Calculated properties

- hexagonal triniobium aluminide (Nb3Al) (space group P63/mmc): DFT-r2SCAN enthalpy of formation -0.09 eV atom⁻¹ [observed: Nb3Al (Pm-3n): formation enthalpy -77 kJ/mol, or -0.2 eV/atom (powder, 298 K, Knudsen effusion vapour pressure)]
- trigonal N3ScY2 (space group P-3m1): DFT-r2SCAN enthalpy of formation -1.98 eV atom⁻¹
- orthorhombic AcAsO (space group P2221): DFT-r2SCAN enthalpy of formation -2.47 eV atom⁻¹
- tetragonal AgAlTe4Zn2 (space group I-42m): DFT-HSE06 enthalpy of formation -0.56 eV atom⁻¹
- orthorhombic La3LiSe4 (space group Cmmm): r²SCAN+rVV10 enthalpy of formation -2.11 eV atom⁻¹
- monoclinic CaHgSr3 (space group Cm): DFT-r2SCAN enthalpy of formation -0.26 eV atom⁻¹
- rhombohedral F6NiTi (space group R-3): r²SCAN+U enthalpy of formation -3.15 eV atom⁻¹
- monoclinic Mn2O5V (space group C2/c): DFT-r2SCAN enthalpy of formation -2.30 eV atom⁻¹
- tetragonal IrZr2 (space group I4/mcm): DFT-r2SCAN enthalpy of formation -0.73 eV atom⁻¹
- tetragonal SiTeY2 (space group I41/amd): DFT-HSE06 enthalpy of formation -1.24 eV atom⁻¹
- BaPb6Sn2 (space group Immm): DFT-r2SCAN enthalpy of formation -0.12 eV atom⁻¹
- orthorhombic Au3Rh3Sc2 (space group Pmmm): DFT-r2SCAN enthalpy of formation -0.71 eV atom⁻¹
- MgSe4Y2 spinel: DFT-r2SCAN enthalpy of formation -1.99 eV atom⁻¹
- orthorhombic MgGeN2 (space group Pna21): r²SCAN+rVV10 enthalpy of formation -0.79 eV atom⁻¹
- Na2Ga7Ge (space group P-4m2): DFT-r2SCAN enthalpy of formation -0.15 eV atom⁻¹
- monoclinic Mg4O5V (space group C2/m): r²SCAN+U enthalpy of formation -2.86 eV atom⁻¹